Calculated properties

With BEEF-vdW, we obtain for RbLiMg3O4 (space group Cm, no. 8) (remark: doubtful) a directionally averaged hole effective mass (harmonic mean) of 5.154 mₑ.
Calculations on A15 Nb3Si with HSE06 yield a V/N of 16 Å³/atom. As measured, Nb3Si (Pm-3m) has a volume of 18.79 Å³/atom (diffraction).
With HSE06+D3(BJ), we obtain for Sc3Br2ClI6 (space group Cm) a V/N of 40 Å³/atom.
Calculations on scheelite CaWO4 (+1% [001] uniaxial strain) with r²SCAN yield an a-axis lattice constant of 5.231 Å, a unit cell dimension c of 11.45 Å, a crystallographic density Dx of 6.100 g/cm^3, a mean nearest-neighbour distance of 1.900 Å, a shortest Ca–neighbor distance in the first coordination shell of 2.454 Å and a maximum first-shell bond length around calcium of 2.463 Å. Measurements on unstrained CaWO4 (scheelite, I41/a) find a = 5.242, c = 11.372 Å (298 K, X-ray diffraction) and a density of 6 g/cm³ (specific gravity of mineral).